How well do first-principles methods describe Hg3AsS4Br (P63mc)?

Band gap. Calculations give 2.31 eV with HSE06+D3, 1.42 eV with PBEsol, 1.17 eV with rVV10, 1.31 eV with LDA, 2.83 eV with QSGW with the vertex, on the r2SCAN structure, 2.37 eV with HSEsol, 1.40 eV with PBE+D3, 2.38 eV with HSE06, 2.64 eV with DD-r2SCANH with spin-orbit coupling, 3.20 eV with PBE0, 2.78 eV with HISS, on the r2SCAN structure, 1.59 eV with PBE, 1.80 eV with r2SCAN and 3.03 eV with QSGW, on the r2SCAN structure. Experiment gives 2.43 eV (optical gap, taken as an indirect gap, at room temperature, from a Tauc plot of absorption, on a single crystal).

Lattice constant a. Calculations give 7.49 Å with PBE0, 7.441 Å with PBEsol, 7.562 Å with PBE, 7.643 Å with rVV10, 7.65 Å with BEEF-vdW, 7.432 Å with HSE06+D3, 7.505 Å with r2SCAN, 7.579 Å with optB88-vdW, 7.531 Å with rev-vdW-DF2, 7.442 Å with AM05, 7.38 Å with LDA, 7.448 Å with MS2, 7.516 Å with optB86b-vdW and 7.486 Å with HSE06. In the lab it is 7.43 Å (hexagonal) and 7.437 Å (single crystal, 293 K, single-crystal X-ray diffraction).

Lattice constant c. Calculations give 10.27 Å with PBE, 9.62 Å with r2SCAN, 9.574 Å with SCAN, 10.07 Å with AM05, 10.03 Å with HSE06, 10.07 Å with PBE0, 9.714 Å with LAK, 9.576 Å with r2SCAN-L, 10.13 Å with BEEF-vdW, 9.294 Å with PBEsol, 9.733 Å with MS2, 9.161 Å with PBE+D3, 9.287 Å with rev-vdW-DF2 and 8.935 Å with LDA. Experiment gives 9.364 Å (hexagonal).